Calculated properties

BLYP run on AgNbO₃ (silver metaniobate) (#161) finished: volume = 13.2 Å³ per atom [observed: AgNbO3 (Pbcm): volume = 12.15 Å³/atom (292 K, diffraction)]
vdW-DF-C09 run on Zr₂SnSrO₆ (#123) finished: volume = 14.2 Å³ per atom
SevenNet-0 (machine-learned potential) run on Ti7C2N5 (C2/m), C2/m order with 52% unlike pairs finished: volume = 9.7 Å³ per atom
PET-OMat-S (machine-learned potential) run on SnCuInAg (#6), at 1 GPa finished: volume = 20.7 Å³ per atom
SevenNet-0 (machine-learned potential) run on ordered Si₀.₅Ge₀.₅O₂ (#30) finished: volume = 8.6 Å³ per atom
DFT (PBE) run on ordered V₃Ge₀.₅Si₀.₅ (#200), +0.5% uniaxial strain along [001] finished: volume = 13.3 Å³ per atom
EDIP (force field) run on 3C-carborundum (#216), -2% biaxial strain in the (001) plane finished: volume = 10.1 Å³ per atom [observed: unstrained SiC (F-43m): volume = 10.35 Å³/atom (diffraction)]
DFT (PBEsol) run on WTi3Si4 (Pm), -0.5% uniaxial strain along [100] finished: volume = 14.2 Å³ per atom
DFT (PBEsol) run on Ce2RuAlO6 (P4/mmm), at 10 GPa finished: volume = 10.7 Å³ per atom
DFT-LDA run on SnPbAs₂ (#160) finished: volume = 31.7 Å³ per atom
DFT (r2SCAN) run on WSnO₅ (#107), at 12 GPa finished: volume = 16.6 Å³ per atom
DFT (PBE) run on Hf2SnSiO8 (Imm2) finished: volume = 11.4 Å³ per atom
PET-OMat-S (machine-learned potential) run on VTaO₅ (#31), +1.5% biaxial strain in the (100) plane finished: volume = 13.6 Å³ per atom [observed: unstrained VTaO5 (Pnma): volume = 16.19 Å³/atom (diffraction)]
DFT (r2SCAN) run on ordered TaAs₀.₅P₀.₅ (#44), -1% biaxial strain in the (001) plane finished: volume = 16.4 Å³ per atom
DFT (r2SCAN) run on cubic La2O3 (Ia-3) finished: volume = 18.4 Å³ per atom [observed: volume = 18.62 Å³/atom (diffraction)]
DFT (PBEsol) run on Ta3Nb2C5 (C2/m) finished: volume = 11.0 Å³ per atom
DFT (PBEsol) run on InGaN2 (P-4m2) finished: volume = 13.5 Å³ per atom
DFT-LDA run on GeTiO3 (Amm2) finished: volume = 11.6 Å³ per atom
PET-OMat-S (machine-learned potential) run on Na5Cl4Br (R-3m), -1.2% biaxial strain in the (11-20) plane finished: volume = 23.6 Å³ per atom
DFT (r2SCAN) run on D022 niobium trialuminide finished: volume = 15.7 Å³ per atom
PBE+D3(BJ) run on ordered MoS₀.₅Se₁.₅ (#164), P-3m1 order with 5% unlike pairs finished: volume = 19.1 Å³ per atom
DFT-LDA run on HfSeTe (#156) finished: volume = 25.7 Å³ per atom
DFT (PBE) run on AlGa₅N₆ (#146), +0.8% uniaxial strain along [0001] finished: volume = 11.6 Å³ per atom
r2SCAN+rVV10 run on BSb (boron antimonide) (#187) finished: volume = 23.3 Å³ per atom